{"formula": "C13H9NSe", "sg": "P212121", "case": "at 4 GPa", "lab value": "C13H9NSe (P212121) at ambient pressure: volume = 10.91 Å³/atom (163 K, diffraction)", "xc": "rVV10", "V/N [A^3/atom]": 8.9}